First-principles data

According to DFT (LDA), hexagonal AlCo4Ge (P-6m2) has a net magnetic moment of 0.00 μB/atom.
According to DFT-r2SCAN, cubic AlInO3 (Pm-3m) has a volume of 9.9 Å³/atom.
At the DFT-PBEsol level, rhombohedral Al2GaInO6 (R3) (+0.75% equibiaxial strain in (0001)) shows a strain normal to the (0001) plane of -0.509 %.
At the DFT-r2SCAN level, hexagonal NbV2N3 (P-6) (+1.5% equibiaxial strain in (0001)) (remark: doubtful: the average over energy may be far from the value at the Fermi level itself, and can even change the other way) shows a density of states within about 0.2 eV of the Fermi level of 0.257 states/eV per atom.
According to DFT-PBEsol, cubic perovskite lanthanum scandium oxide (Pm-3m) has a density of 5.929 g/cm³, a mean distance to the nearest neighbour of 2.176 Å, a lattice constant a of 4.019 Å and a mean distance from the Sc site to its 6 nearest neighbours of 2.010 Å. When LaScO3 (perovskite, Pnma) is measured, the density is 5.786 g/cm³ (from unit-cell volume).
According to DFT-PBE, an isolated sheet of ZrHfS4 (+1% in-plane uniaxial strain perpendicular to the shortest lattice vector) has a lattice constant a of 3.662 Å, a lattice constant b of 6.413 Å, a mean distance to the nearest neighbour of 2.561 Å, a height between the outermost atoms of 2.884 Å, a shortest distance from Zr to its first shell of neighbours of 2.572 Å and a longest distance from Zr to its first shell of neighbours of 2.586 Å.
According to SevenNet-0 (machine-learned potential), tetragonal Mn9PtFe2 (P4/mmm) (uniaxial strain ∥ [100]: -3%) has a volume of 11.3 Å³/atom.
At the DFT-PBE level, orthorhombic Hf2PbSnO6 (Amm2) shows a hole mass (harmonic mean over directions) of 0.627 m_e.
According to PBE+D3(BJ), WNbS2Te2 (P-6m2) has a density of 7.849 g/cm³, a mean distance to the nearest neighbour of 2.601 Å, a lattice constant a of 3.386 Å, a lattice constant c of 12.70 Å and a mean distance from the Nb site to its 6 nearest neighbours of 2.486 Å.
According to DFT-PBE, orthorhombic NiPtGe2 (Pmc21) (-1.2% equibiaxial strain in (001)) has a volume of 15.2 Å³/atom.
According to DFT (LDA), Ta2NbMoP4 (P3m1) (remark: doubtful: it includes the strain energy of another functional's geometry) has a formation energy of -0.96 eV/atom.
According to vdW-DF-cx, orthorhombic AlInAsSb (Pmm2) (remark: without LO-TO splitting) has a highest zone-center phonon frequency of 327 cm-1.
At the GW (G₀W₀@LDA) level, cubic zinc monosulfide shows a computed band gap of 3.19 eV. As measured, ZnS (F-43m) has a band gap of 3.66 eV (zincblende, 300 K, direct).
At the PET-OMat-S (machine-learned potential) level, tetragonal Ni8CoFe2Mn (P4/mmm) (uniaxial strain ∥ [001]: -4.5%) shows an energy relative to the unstrained cell of 10.30 meV/atom and a uniaxial stress, positive in tension of -6.201 GPa.
According to MACE-MPA-0+D3(BJ) (machine-learned potential), trigonal Ga2TeSe (P3m1) has a formation energy of -0.44 eV/atom.
According to CHGNet 0.3.0 (machine-learned potential), trigonal NbHf5C3N3 (P3m1) (-0.5% equibiaxial strain in (0001)) has an energy relative to the unstrained cell of 0.618 meV/atom and a mean in-plane stress, positive in tension of -1.652 GPa.
At the rSCAN level, orthorhombic hafnium germanate (Pmmm) shows a mean electron effective mass of 0.27 m_e.
At the DFT (LDA) level, LaCo2B2 (I4/mmm) (+1.6% biaxial strain in the (001) plane) shows a density of states within about 0.2 eV of the Fermi level of 0.463 states/eV per atom, an energy relative to the unstrained cell of 6.960 meV/atom and a mean in-plane stress, positive in tension of 5.355 GPa.
At the DFT-PBEsol level, monoclinic Ni4GeSi3 (Pm) shows a volume of 12.1 Å³/atom.
At the RPBE level, rock-salt LaP (Fm-3m) (-1.2% biaxial strain in the (001) plane) (remark: without LO-TO splitting) shows a highest zone-center phonon frequency of 166 cm-1.
According to DFT-r2SCAN, cubic Ir3Nb (Pm-3m) (remark: doubtful: it includes the strain energy of another functional's geometry) has a formation energy of -0.67 eV/atom.
According to DFT-PBEsol, cubic Fe4LaSb12 (Im-3) (+2.25% biaxial strain in (111), no Poisson relaxation) has a density of states within about 0.4 eV of the Fermi level of 0.377 states/eV per atom, a spin polarisation near the Fermi level of -38.64 %, a largest spin moment on one atom of 0.307 μB, an energy relative to the unstrained cell of 15.01 meV/atom and a mean in-plane stress, positive in tension of 4.662 GPa.
According to AM05, orthorhombic WGeSi (Amm2) (uniaxial strain ∥ [010]: -1%) (remark: doubtful) has a density of states within about 0.4 eV of the Fermi level of 0.182 states/eV per atom.
According to SevenNet-0+D3(BJ) (machine-learned potential), orthorhombic GaInCu2O4 (Pmma) (+4.5% [001] uniaxial strain, lateral dimensions fixed) has an energy relative to the unstrained cell of 14.87 meV/atom and a uniaxial stress, positive in tension of 8.101 GPa.
At the MACE-MPA-0 (machine-learned potential) level, orthorhombic Zn2CdMgO4 (Pmm2) (remark: without LO-TO splitting) shows a highest zone-center phonon frequency of 517 cm-1.
At the DFT (LDA) level, monoclinic InSc2N3 (C2/m) shows a mean electron effective mass of 0.40 m_e.
At the rVV10 level, 2H-WSe2 (P63/mmc) shows an elastic constant C13 of 14.02 GPa, an elastic constant C33 of 56.00 GPa, an elastic constant C44 of 14.49 GPa and a Poisson's ratio (Hill average) of 0.230. In the lab, WSe2 (2H, P63/mmc) shows a C33 of 52.1 GPa (few layers, 300 K, Raman spectroscopy with linear chain analysis) and a C44 of 18.6 GPa (few layers, 300 K, Raman spectroscopy with linear chain analysis).
According to DFT-PBEsol, rhombohedral HgCd3SeTe3 (R3m) has a lattice constant a of 4.535 Å, a lattice constant c of 44.36 Å, a density of 6.302 g/cm³ and a mean distance to the nearest neighbour of 2.754 Å.
At the rigid-ion Morse (force field) level, cubic Cr4ZnCoO8 (F-43m) shows a longitudinal speed of sound in a polycrystal of 7.467 km/s, a transverse speed of sound in a polycrystal of 3.837 km/s and an elastic Debye temperature of 584.5 K.
At the HSE06@PBE level, rhombohedral Ca2F3Cl (R3m) (at p = 2 GPa) shows a computed smallest direct gap of 7.513 eV.
At the vdW-DF2 level, trigonal ZnPbSSe (P3m1) shows a mean electron effective mass of 0.40 m_e.
At the DFT-PBEsol level, orthorhombic Ti2ZrPb3O9 (Pmm2) (-4.5% equibiaxial strain in (010)) shows a volume of 12.5 Å³/atom.